Simulation summary

r²SCAN+rVV10 run on Sn(SCN)2 (P-1) finished: calculated direct gap E_g,dir with spin-orbit coupling included = 2.68 eV; vs lab value: optical gap = 3.37 eV (powder, diffuse reflectance)
HSE06 run on GaBa2LiO4 (P21/m) finished: calculated smallest direct band-gap energy E_g,dir = 5.20 eV, calculated E_g^SOC = 5.17 eV
r²SCAN+rVV10 run on C13H10N2O8 (P-1) finished: E_above_hull = 174 meV per atom, atomization energy per atom = 5.26 eV atom⁻¹, density ρ = 1.77 g cm⁻³
r²SCAN+U run on AgCuPO4 (I-4) finished: mean Bader charge on silver atoms = 0.72 e, mean Bader charge on copper atoms = 1.26 e, mean Bader charge on phosphorus atoms = 3.86 e, mean Bader charge on oxygen atoms = -1.46 e
r²SCAN+rVV10 run on C11H17N3O4S (P-1) finished: volume per atom = 9.1 Å³ per atom
r²SCAN+rVV10 run on Ca3BN2I3 (R32) finished: K/μ = 1.80, P-wave velocity V_P = 3.52 km/s, transverse sound velocity = 1.99 km/s, average speed of sound = 2.21 km/s, Debye temperature = 219 K, lower limit of lattice thermal conductivity = 0.46 W/m·K
r²SCAN+rVV10 run on C8H9N3S (P21) finished: CBM effective mass = 13.00 m_e
r²SCAN run on KCrP2O5S2 (C2) finished: hole effective mass along b = 2.4 m_e, effective hole mass m_h along the reciprocal axis a* = 4.8 m_e, hole mass parallel to the c-axis = 33 m_e
r²SCAN run on pyrite-type SiAs2 (Pa-3) finished: R(450 nm) = 54 %, R(550 nm) = 49 %, R(633 nm) = 50 %, R(650 nm) = 49 %
r²SCAN+U run on RuCoBi2O8 (Cmmm) finished: stiffness matrix element C11 = 322 GPa, stiffness matrix element C12 = 9.0 GPa, stiffness matrix element C13 = 154 GPa, stiffness matrix element C22 = 315 GPa, stiffness matrix element C23 = 79.9 GPa, stiffness matrix element C33 = 330 GPa
r²SCAN+rVV10 run on C13H9Cu2IN4 (P21/m) finished: EFG V_zz (Cu) = 11.6 ×10²¹ V/m², EFG asymmetry parameter η at the Cu site = 0.98, abs(C_Q) for Cu = 61.6 MHz, max. NQR freq. (Cu) = 35.4 MHz, EFG V_zz (I) = -16.5 ×10²¹ V/m², EFG asymmetry parameter η at the I site = 0.88
r²SCAN run on Mg2Ca7Sr2 (C2/m) finished: mean Bader charge on strontium atoms = 1.02 e, mean Bader charge on calcium atoms = 0.41 e, mean Bader charge on magnesium atoms = -2.45 e